Within PBE, cubic CaNiH₃ (Pm3̄m) is found to have a calculated band gap of 0.00 eV.

xenotime-type lutetium orthophosphate (P = 6 GPa) was studied in PET-OMAD-S (machine-learned potential), where its bulk modulus equals 193 GPa. Experiment gives LuPO4 (I41/amd) a bulk modulus of 184 GPa (powder, high-pressure X-ray diffraction).

antifluorite dimagnesium stannide (P = 3 GPa) was studied in r2SCAN (remark: without LO-TO splitting), where its highest zone-center phonon equals 244 cm-1. In the lab, Mg2Sn (antifluorite, Fm-3m) at ambient pressure shows a highest zone-centre phonon of 221 cm⁻¹ (ceramic, 300 K, Raman spectroscopy).

trigonal TiWN (P3m1) was studied in PET-MAD-S 1.6 (machine-learned potential), where its shear modulus (Hill average) equals 92.22 GPa, its Young's modulus (Hill average) equals 248.4 GPa, its elastic constant C11 equals 442.5 GPa, its elastic constant C12 equals 180.4 GPa, its elastic constant C13 equals 198.7 GPa and its elastic constant C33 equals 395.6 GPa.

Al2AsSb (P-4m2) (+1.2% uniaxial strain along [001]) was studied in PBEsol (remark: without LO-TO splitting), where its highest zone-center phonon equals 356 cm-1.

Within PBEsol, tetragonal caesium superoxide ((110) in-plane biaxial strain of +1%) is found to have a density of states within about 0.2 eV of the Fermi level of 2.120 states/eV per atom, a mean Fermi velocity of 0.960 10⁵ m/s, a Drude plasma energy (mean over directions) of 1.854 eV, a resistivity times mean free path, ρλ (mean over directions) of 14.11 10⁻¹⁶ Ω m², an energy relative to the unstrained cell of 1.019 meV/atom and a mean in-plane stress, positive in tension of 0.551 GPa.

Within GW (G₀W₀@PBE), BN (P-6m2) (at 3 GPa) is found to have a calculated band gap of 5.92 eV. Experiment gives BN (P-6m2) at ambient pressure an optical gap of 6.04 eV (deep-UV cryogenic micro-photoluminescence of the exciton).

Within PBEsol, rhombohedral silver(I) nitrate (R3̄c) is found to have a lowest optical phonon at the zone centre (negative if imaginary) of 17.96 cm⁻¹.